DFT results

[HSE06+D3] ordered Mg0.5Cd0.5Te0.5Se0.5 (space group R3m, #160): calculated Eg^dir = 1.92 eV, theoretical density = 4.86 g/cm^3, signed distance to the hull of all other phases (positive above) = 109 meV/atom
[DFT-HSE06] SrAl2O4 (space group P21): calculated Eg^dir = 6.09 eV, bandgap calculated with spin–orbit coupling (SOC) = 6.02 eV; vs experiment: band gap 6.5 eV, optical gap 6.5 eV (onset of fundamental absorption in VUV spectra)
[DFT-HSE06] lanthanum indium oxide (space group P63cm, #185): calculated Eg^dir = 3.78 eV
[DFT-HSE06] orthorhombic yttrium(III) fluoride: calculated Eg^dir = 10.26 eV
[DFT-HSE06] calcium magnesium orthosilicate olivine: calculated Eg^dir = 6.55 eV
[DFT-r2SCAN] LaSiBO5 (space group P3121, #152): calculated Eg^dir = 5.06 eV
[DFT-HSE06] HfNb2O7 (space group Pa-3): calculated Eg^dir = 5.39 eV, theoretical density = 4.06 g/cm^3, signed distance to the hull of all other phases (positive above) = 31 meV/atom
[DFT-HSE06] Bi2O2(SO3) (space group P1): calculated Eg^dir = 3.82 eV